rVV10 run on SnF₂Br₂ in Cmmm, +2.4% (010) biaxial strain, out-of-plane dimension fixed (remark: without LO-TO splitting) finished: highest zone-center phonon = 310 cm-1
DFT (PBEsol) run on CdMnSe2 in R3m (remark: not the ground state; without LO-TO splitting) finished: highest zone-center phonon = 224 cm-1
PET-OMat-S (machine-learned potential) run on PdAu₅Sn₂ in Pmm2 (remark: without LO-TO splitting) finished: highest zone-center phonon = 126 cm-1
DFT (PBE) run on In2AsSb in P-4m2 (remark: without LO-TO splitting) finished: highest zone-center phonon = 187 cm-1
rVV10 run on MnMgCl₂Br₂ in C2/m (remark: without LO-TO splitting) finished: highest zone-center phonon = 290 cm-1
PET-MAD-S 1.6 (machine-learned potential) run on SnGePb₄ in P3m1 (remark: without LO-TO splitting) finished: highest zone-center phonon = 180 cm-1
PET-OMat-S (machine-learned potential) run on CsEuGa4H4 in P2/m (remark: without LO-TO splitting) finished: highest zone-center phonon = 1396 cm-1
Stillinger-Weber (force field) run on Cd₂Hg₆S₅Se₃ in P3m1 (remark: without LO-TO splitting) finished: highest zone-center phonon = 358 cm-1
DFT (PBEsol) run on In₂SeS, 2D sheet, strained +1.2% along both in-plane axes (remark: without LO-TO splitting) finished: highest zone-center phonon = 268 cm-1
GFN1-xTB (tight binding) run on C₂GeSi₅ in Cm (remark: without LO-TO splitting) finished: highest zone-center phonon = 684 cm-1
PET-OMat-S (machine-learned potential) run on ThSn in Pm-3m (remark: without LO-TO splitting) finished: highest zone-center phonon = 110 cm-1
MACE-MPA-0 (machine-learned potential) run on K₂NbCl₃Br₃ in R3m (remark: without LO-TO splitting) finished: highest zone-center phonon = 284 cm-1
DFT (PBEsol) run on HfSiO4 in I-4m2 (remark: without LO-TO splitting) finished: highest zone-center phonon = 803 cm-1 [expt.: HfSiO4 (I41/amd): highest zone-centre phonon = 1018 cm⁻¹ (Raman spectroscopy)]
EAM (force field) run on hcp copper, uniaxial strain ε = +2% along [11-20] (remark: without LO-TO splitting) finished: highest zone-center phonon = 255 cm-1
SevenNet-0 (machine-learned potential) run on Ba₂SrZr₃O₉ in Cmmm (remark: without LO-TO splitting) finished: highest zone-center phonon = 768 cm-1
DFT (PBEsol) run on MgZn₂Te₃ in Cm (remark: without LO-TO splitting) finished: highest zone-center phonon = 285 cm-1
DFT (PBEsol) run on Pt2Si in I4/mmm, -0.5% biaxial strain in the (001) plane (remark: without LO-TO splitting) finished: highest zone-center phonon = 348 cm-1
PET-MAD-S 1.6 (machine-learned potential) run on Y2ScInN4 in C2/m (remark: without LO-TO splitting) finished: highest zone-center phonon = 577 cm-1
PET-OMAD-S (machine-learned potential) run on cubic zirconium oxide, pressurized to 8 GPa (remark: without LO-TO splitting) finished: highest zone-center phonon = 588 cm-1 [expt.: ZrO2 (monoclinic, P21/c) at ambient pressure: highest zone-centre phonon = 757 cm⁻¹ (highest Raman-active mode, Raman spectroscopy)]
DFT (PBEsol) run on cubic cesium lead tribromide in Pm-3m, uniaxial strain ε = +1.5% along [110] (remark: without LO-TO splitting) finished: highest zone-center phonon = 103 cm-1
DFT (PBEsol) run on MgCdZnO3 in P3m1, +2% biaxial strain in the (11-20) plane, other dimensions held (remark: without LO-TO splitting) finished: highest zone-center phonon = 500 cm-1
DFT (PBE) run on Ta₃NbC₄ in Pm-3m (remark: without LO-TO splitting) finished: highest zone-center phonon = 598 cm-1
rSCAN run on α-germanium monotelluride (remark: without LO-TO splitting) finished: highest zone-center phonon = 161 cm-1 [expt.: highest zone-centre phonon = 122 cm⁻¹ (rhombohedral, A1 mode, Raman)]
MACE-MPA-0 (machine-learned potential) run on GaTaN₂O in C2/m (remark: without LO-TO splitting) finished: highest zone-center phonon = 834 cm-1
DFT (PBEsol) run on GaAlP₂ in P3m1 (remark: without LO-TO splitting) finished: highest zone-center phonon = 436 cm-1
PET-OMAD-S (machine-learned potential) run on InScN₂ in P3m1 (remark: without LO-TO splitting) finished: highest zone-center phonon = 574 cm-1
SevenNet-l3i5 (machine-learned potential) run on Ga₄P₃As in P-4m2, biaxial ε∥ = -1.6%, (001) plane (remark: without LO-TO splitting) finished: highest zone-center phonon = 336 cm-1
MACE-MPA-0 (machine-learned potential) run on Sc₂Al₂As₃N in I4/mmm (remark: without LO-TO splitting) finished: highest zone-center phonon = 613 cm-1
MACE-MPA-0+D3(BJ) (machine-learned potential) run on GaAlNP in P3m1 (remark: without LO-TO splitting) finished: highest zone-center phonon = 602 cm-1
DFT (PBEsol) run on KCaBi in P4/nmm (remark: without LO-TO splitting) finished: highest zone-center phonon = 190 cm-1
DFT (PBE) run on Ag2HBr in P4/nmm (remark: without LO-TO splitting) finished: highest zone-center phonon = 1597 cm-1
DFT (PBE) run on SrPbHf₂O₆ in P4/mmm (remark: without LO-TO splitting) finished: highest zone-center phonon = 754 cm-1